Formula, Space group, System, Theory, Remark, Result, measured
CuAlCOCl4, #2, "+1% uniaxial strain along [100], other dimensions held", HSE06+D3(BJ), doubtful: the cell may not be fully relaxed, calculated lowest direct bandgap 5.564 eV, -
L12 PtPd3, -, -, optB86b-vdW, -, lowest Γ-point phonon frequency excluding acoustic modes (imaginary reported as negative) 135.4 cm^-1, -
ordered Ge1.5Sn0.5O3, #148, -, AM05, doubtful: it includes the strain energy of another functional's geometry, formation energy -1.2 eV atom⁻¹, -
Ga4AlP2BiSb2, #8, -, PBEsol, -, formation energy -0.2 eV atom⁻¹, -
PdAg, #12, -, r2SCAN, -, lowest Γ-point phonon frequency excluding acoustic modes (imaginary reported as negative) 81.66 cm^-1, -
copper zinc silicon sulfide (Cu2ZnSiS4), #31, +0.75% uniaxial strain along [001], PBEsol, -, low-frequency dielectric constant 10, -
Sc2Pt3Al, #166, -, r2SCAN+D3(BJ), -, formation energy -1.2 eV atom⁻¹, -
MgHg2ZnS4, R3m, -, PBEsol, -, "lowest Γ-point phonon frequency excluding acoustic modes (imaginary reported as negative) 22.16 cm^-1; κL (⊥ c, 300 K) 3.031 W/(m K)", -
Sn2Ge3SeTe4, Imm2, -, PET-OMat-S (machine-learned potential), -, V/N 29 Å³ per atom, -
InSb3N2As2, P3m1, -, r2SCAN, -, V/N 27 Å³ per atom, -
cubic dicalcium germanide, -, +1.5% biaxial strain in the (001) plane, r2SCAN, -, V/N 32 Å³ per atom, unstrained Ca2Ge (P63mc): volume = 31.39 Å³/atom (diffraction)
MoNiAs, #189, -, PBEsol, -, calculated VBM–CBM gap 0.0 eV, -